First-principles data

Formula & Symmetry & System & measured & Functional & Remark & Result \\
\hline
Ge2TeSe & Pmc2_1 & - & - & GLLB-SC & - & direction-averaged hole mass mh (harmonic mean) 0.310 m₀ \\
ZrTi3O8 & P-4m2 & - & - & GFN1-xTB (tight binding) & - & me* 1.15 m₀ \\
Mo3WS12 & Pm & - & - & rVV10 & - & formation energy from the elements -0.41 eV/atom \\
CoGe & P6_3/mmc & - & - & r2SCAN+rVV10 & doubtful: it includes the strain energy of another functional's geometry & ΔE relative to P213 34.87 meV/atom \\
MoW4N5 & Amm2 & +2% [010] uniaxial strain & - & CHGNet 0.3.0 (machine-learned potential) & - & strain energy per atom 2.808 meV/atom; applied uniaxial stress (σ > 0 for tension) 4.255 GPa \\
TiZrPb2O6 & P4mm & - & PbZr0.5Ti0.5O3 (tetragonal perovskite, mainly c-axis oriented, slight rhombohedral content, P4mm): static permittivity = 250 (film, along c, 300 K, LCR meter) & DFT-PBE & - & static εr 78.2 \\
Al4PtMn & I4/mmm & - & - & DFT-PBE & - & theoretical density 5.908 g/cc; average nearest-neighbour interatomic distance 2.541 Å; unit-cell edge length a 6.025 Å; lattice constant c 5.543 Å; mean bond length between the Pt site and its 10 nearest neighbours 2.587 Å \\
NaLiV2O6 & C2/c & - & volume = 13.27 Å³/atom (diffraction) & DFT-PBEsol & - & V/N 13.5 Å3/atom \\